GGA-PBEsol predicts that BaLa2BeO5 (space group I4/mcm, tetragonal) has a calculated band gap of 3.51 eV.
HSE predicts that AgGa3As2Se2 (space group P-4m2, tetragonal) has a calculated band gap of 1.00 eV.
HSE gives SbOI (space group P2_1, monoclinic) a calculated band gap of 2.28 eV.
GW (G0W0@r²SCAN) predicts that SbIF2 (space group Amm2, orthorhombic) (start: r²SCAN) has a calculated band gap of 1.50 eV.
r²SCAN gives Li2LaSbS4 (space group C2, monoclinic) a calculated band gap of 1.38 eV.
HSE predicts that CsCl-type RbI has a calculated band gap of 4.56 eV. As measured, RbI (rocksalt, Fm-3m) has a band gap of 6.1 eV.
r²SCAN+rVV10 predicts that CsBaAs (space group P6_3/mmc, hexagonal) has a calculated band gap of 1.08 eV.
r²SCAN+rVV10 gives BaTe6 (space group P4/mmm) a calculated band gap of 0.00 eV.
HSE gives GaAsO4 (space group C222_1, orthorhombic) a calculated band gap of 5.44 eV.
HSE predicts that Tl2SrI4 (space group I4/mmm, tetragonal) has a calculated band gap of 2.76 eV.
evGW0 gives KGaSi (space group P6_3/mmc, hexagonal) a calculated band gap of 0.82 eV.
r²SCAN+rVV10 predicts that NaSnI3 (space group Imm2, orthorhombic) has a calculated band gap of 1.63 eV.